Calculated properties

cubic BAs, (001) in-plane biaxial strain of -2.4% by PBEsol -> calculated smallest direct gap 3.111 eV [measured: unstrained BAs (zinc blende, F-43m): smallest direct gap = 4.12 eV (300 K, spectroscopic ellipsometry)]
Ti4LaPb2LiO12 [I4/mmm] by PBEsol (remark: doubtful: it includes the strain energy of another functional's geometry) -> heat of formation -2.69 eV per atom
Sn7Si5 [P3m1], (0001) in-plane biaxial strain of -2% by PET-OMAD-S (machine-learned potential) -> average volume per atom 27.3 Å³ per atom
Mn2CaSrO6 [P4/mmm] by PBE (remark: not the ground state; doubtful: it includes the strain energy of another functional's geometry) -> heat of formation -2.30 eV per atom
NbTaLi2O6 [R3], (0001) in-plane biaxial strain of -1.5% by PBEsol (remark: doubtful) -> harmonic average of the effective mass of holes over crystal directions 1.737 m₀
In4AlP3Sb2 [Cm] by PET-OMat-S+D3(BJ) (machine-learned potential) -> heat of formation -0.14 eV per atom
HfVTi2O8 [Pmm2] by r2SCAN -> heat of formation -3.10 eV per atom
Ti3ScN4 [Cmmm] by MACE-MPA-0 (machine-learned potential) -> heat of formation -1.82 eV per atom
MoWNbSi6 [Fmm2], (001) in-plane biaxial strain of -2.4% by revTPSS -> calculated band gap E_g 0.00 eV
BiSb3Se6, ultrathin sheet by PBE -> heat of formation -0.29 eV per atom
TiPbBr6 [R3] by PET-OMat-S+D3(BJ) (machine-learned potential) -> bulk modulus 13 GPa
AgZrSiAs [P4/nmm] by PBEsol -> heat of formation -0.58 eV per atom
GaPdLiF6 [P-31c] by PBEsol -> heat of formation -2.12 eV per atom
Ga3PAs2 [P3m1] by PET-MAD-S 1.6 (machine-learned potential) -> average volume per atom 21.9 Å³ per atom
Nb2LiNaO6 [R3], external pressure of 6 GPa by PBE -> average volume per atom 11.1 Å³ per atom
WNbS4 [P2_1/c], external pressure of 5 GPa by PBE -> cell parameter a 5.948 Å, b lattice parameter 5.941 Å, unit-cell parameter c 5.922 Å, crystallographic density D_x 6.430 g/cm³, average nearest-neighbour interatomic distance 2.393 Å, average Nb-site bond length (6 nearest neighbors) 2.474 Å
InLiPI [R3m], external pressure of 2 GPa by PET-OMat-S (machine-learned potential) -> average volume per atom 24.3 Å³ per atom
TcScCaSrO6 [F-43m] by PBEsol -> average volume per atom 12.3 Å³ per atom
GaInNAs [P3m1], +3.6% uniaxial deformation along [1-100] by PBEsol -> calculated band gap E_g 0.00 eV
SiO2 [C2/c], (001) in-plane biaxial strain of -2.25% by PBE -> average volume per atom 14.8 Å³ per atom [measured: unstrained SiO2 (C2/c): volume = 17.22 Å³/atom (diffraction)]
Li7KO4 [P-43m] by PBE+D3(BJ) -> electron effective mass m* 0.58 m₀
rock-salt ZrS [Fm-3m] by LDA -> DOS within ~0.2 eV of E_F 0.630 states/eV per atom, Fermi-surface average of v_F 8.186 10⁵ m/s
InYSc2O6 [R3], (0001) in-plane biaxial strain of +1.5% by LDA -> harmonic average of the effective mass of holes over crystal directions 1.760 m₀, ΔE vs. the undeformed cell 5.575 meV atom⁻¹, half-trace of the in-plane stress tensor (compression negative) 5.160 GPa
WGe2 [I4/mmm] by PBE (remark: without LO-TO splitting) -> ω_max(Γ) 261 1/cm